Calculated properties

| Formula | Symmetry | System | experiment | Theory | Remark | Result |
|---|---|---|---|---|---|---|
| FeB-type HfSi | Pnma | - | volume 16.97 Å³/atom (diffraction) | DFT-PBEsol | - | volume 16.8 Å³/atom |
| HfNiSi2 | P4/mmm, no. 123 | - | - | PET-OMat-S (machine-learned potential) | - | bulk modulus 134 GPa |
| Ta2O5 | Cmmm | at 2.5 GPa | Ta2O5 (phase not stated) at ambient pressure: static permittivity 25 (bulk material) | DFT-PBEsol | - | static dielectric constant 112.3 |
| HfSnO4 | P-4m2, no. 115 | - | - | DFT-PBE | doubtful: the cell is unstable against strain in DFT | elastic constant C11 289.0 GPa; elastic constant C12 232.9 GPa; elastic constant C13 63.70 GPa; elastic constant C33 221.4 GPa; elastic constant C44 -179.8 GPa |
| RbO3Br | R3m, no. 160 | - | - | DFT-PBE | - | hole mass (harmonic mean over directions) 2.567 m_e |
| Ga2Al2PAs3 | Cm, no. 8 | +1% uniaxial strain along [100] | - | DFT-PBEsol | - | volume 22.3 Å³/atom |
| In2Al2NAs3 | Pm, no. 6 | - | - | WC | - | density of states within about 0.2 eV of the Fermi level 0.084 states/eV per atom |
| ScGaO3 | R32, no. 155 | -1.2% biaxial strain in the (0001) plane | - | vdW-DF-cx | - | calculated smallest direct gap 3.981 eV |
| V2NbTa2C5 | Cm, no. 8 | +1.2% shear strain between [100] and [010] | - | DFT-PBE | - | density of states within about 0.2 eV of the Fermi level 0.369 states/eV per atom; energy relative to the unstrained cell 1.233 meV/atom; shear stress 2.885 GPa |
| Al2B2N3P | Pmm2, no. 25 | at 1 GPa | - | HSE06@PBE | - | calculated band gap 2.21 eV |
| TaWSSe3 | P3m1, no. 156 | - | - | DFT (LDA) | - | density of states within about 0.2 eV of the Fermi level 0.442 states/eV per atom |
| Li2VGaO4 | P2/m, no. 10 | - | - | DFT-PBEsol | - | magnetic moment 0.25 μB/atom |